Computed values

WSSe (space group P-3m1) | PBE0 | calculated electronic band gap: 1.93 eV [expt.: WSSe (P3m1): optical gap 1.89 eV (film, 1 layer, 4 K, reflectance contrast and photoluminescence)]
SnGeSiO₆ (space group P2, monoclinic) | HSE06@PBE | calculated electronic band gap: 4.52 eV
Si₂GeO₆ (space group C222, orthorhombic) | GLLB-SC | calculated electronic band gap: 7.74 eV
ScAl₃C₃ (space group P6₃/mmc, hexagonal), under biaxial strain of +2.25% in the (0001) plane | HSEsol | calculated electronic band gap: 0.54 eV
MoReP₂Cl₂ (space group Cm, monoclinic), under biaxial strain of -4.5% in the (100) plane | r2SCAN+rVV10 | calculated electronic band gap: 0.00 eV
CuTaS₃ (space group Pnma, orthorhombic), (001) biaxial strain, ε∥ = +2%, ε⊥ = 0 | r2SCAN0 | calculated electronic band gap: 2.12 eV [expt.: unstrained CuTaS3 (Pnma): band gap 1.24 eV (photoluminescence)]
HfSn₃O₈ (space group Cmmm, orthorhombic), under biaxial strain of -0.5% in the (001) plane | PBEsol | calculated electronic band gap: 1.61 eV
In2S3 (space group R-3m), -1% uniaxial strain along [1-100] | LDA | calculated electronic band gap: 0.20 eV [expt.: unstrained In2S3 (I41/amd): band gap 2.1 eV]
monoclinic AlNbO₄, under biaxial strain of +3% in the (100) plane | PBE | calculated electronic band gap: 3.44 eV
Na2La2Si3O10 (space group I4/mmm), -2.4% biaxial strain in the (001) plane | PBE+D3(BJ) | calculated electronic band gap: 2.30 eV
ordered Sc₀.₈In₀.₂N (space group Immm, orthorhombic), +2.4% axial strain along [001] at fixed cross-section | PBE0 | calculated electronic band gap: 2.27 eV
ordered In₀.₃₇₅Al₀.₆₂₅Sb (space group P3m1, trigonal) | AM05 | calculated electronic band gap: 0.35 eV
ordered W₀.₅Mo₀.₅STe (space group P3m1, trigonal), under biaxial strain of +3% in the (0001) plane | GLLB-SC | calculated electronic band gap: 0.41 eV
TiSiN2O (space group Cc), +1.2% biaxial strain in the (001) plane | HSE06+D3(BJ) | calculated electronic band gap: 3.73 eV
TiSi₂O₆ (space group C2, monoclinic), under biaxial strain of -1.6% in the (001) plane | AM05+U | calculated electronic band gap: 4.39 eV
S (space group P3₂21, trigonal) | HSE06@PBE | calculated electronic band gap: 2.92 eV [expt.: S (Fddd): band gap 2.6 eV (300 K)]
Ba₂Hf₂SiCl₅ (space group Immm, orthorhombic) | PBEsol | calculated electronic band gap: 0.00 eV
ordered Ge₀.₈₇₅Si₀.₁₂₅ (space group Cm, monoclinic) | r²SCAN | calculated electronic band gap: 0.55 eV
ordered SnS₀.₅Se₀.₂₅Te₀.₂₅ (space group Pm, monoclinic), under biaxial strain of -0.5% in the (001) plane | rev-vdW-DF2 | calculated electronic band gap: 0.34 eV
rhombohedral GeTe | HSEsol | calculated electronic band gap: 0.62 eV [expt.: optical gap 0.5 eV]
NbZr₂O₆ (space group P3̄m1, trigonal), under biaxial strain of +2.4% in the (0001) plane | WC | calculated electronic band gap: 0.00 eV
Si3H, sheet, -2% biaxial strain in its plane | LDA | calculated electronic band gap: 0.72 eV
InGaAl2O6 (space group R3) | HSE06@PBE | calculated electronic band gap: 4.61 eV
diamond-cubic Ge | LDA | calculated electronic band gap: 0.29 eV
Cs3Rb3O2Br2 (space group Fmmm) | PBE0@PBE | calculated electronic band gap: 2.40 eV
B₂NP (space group R3m, rhombohedral), under biaxial strain of -1.6% in the (0001) plane | rSCAN | calculated electronic band gap: 0.00 eV
Hf₂MoN₃ (space group P3̄m1, trigonal), keeping the Hf₂ZrN₃ lattice | PBE | calculated electronic band gap: 0.00 eV
Ti₂HfCN₂ (space group P3m1, trigonal) | HSE06 | calculated electronic band gap: 0.00 eV
ordered Ba₀.₅Sr₀.₅HfO₃ (space group Fm3̄m, cubic) | rSCAN | calculated electronic band gap: 4.17 eV
Nb₂O₅ (space group Pmmn, orthorhombic) | HSE06@PBE | calculated electronic band gap: 4.12 eV [expt.: Nb2O5 (phase not stated): band gap 3.49 eV]
WSeTe (space group P6₃mc, hexagonal), [112̄0] axis strained uniaxially by +2% | TASK | calculated electronic band gap: 0.97 eV
WTiMo₂S₈ (space group P6̄m2, hexagonal) | LDA | calculated electronic band gap: 0.00 eV